r²SCAN gives MgHfZn2 (Cmcm) a mean atomic volume of 18 Å^3/atom.
r²SCAN+rVV10 gives Zn3PtO5 (Pmn21) a mean atomic volume of 11 Å^3/atom.
r²SCAN predicts that Y5ScFe12Os6B12 (R-3m) has a mean atomic volume of 12 Å^3/atom.
r²SCAN+rVV10 gives ordered Mg0.4Cd0.6S (Imm2) a mean atomic volume of 24 Å^3/atom.
r²SCAN gives Al3B (R-3m) a mean atomic volume of 15 Å^3/atom.
r²SCAN gives V6ZnSn (R-3m) a mean atomic volume of 15 Å^3/atom.
r²SCAN+rVV10 gives Al(NO3)2F (P21/c) a mean atomic volume of 12 Å^3/atom.
r²SCAN predicts that MgMnVO3 (P3m1) has a mean atomic volume of 10 Å^3/atom.
r²SCAN predicts that Al2B (I4/m) has a mean atomic volume of 12 Å^3/atom.
r²SCAN gives Ba2CrRuO6 (P-6m2) a mean atomic volume of 13 Å^3/atom.
r²SCAN+rVV10 predicts that CrHfTiO7 (P-1) has a mean atomic volume of 12 Å^3/atom.
r²SCAN gives YMo2N5 (Cmm2) a mean atomic volume of 14 Å^3/atom.
r²SCAN+rVV10 predicts that AlPO4 (P4_2/m) has a mean atomic volume of 12 Å^3/atom. In the lab, AlPO4 (P3121) shows a volume of 12.89 Å³/atom (diffraction).
r²SCAN gives AgInO(AsO4) (P-1) a mean atomic volume of 13 Å^3/atom.
r²SCAN+U gives Co2FeOsO6 (R3) a mean atomic volume of 10 Å^3/atom.
r²SCAN+rVV10 gives RaNdAgTe3 (Cmcm) a mean atomic volume of 34 Å^3/atom.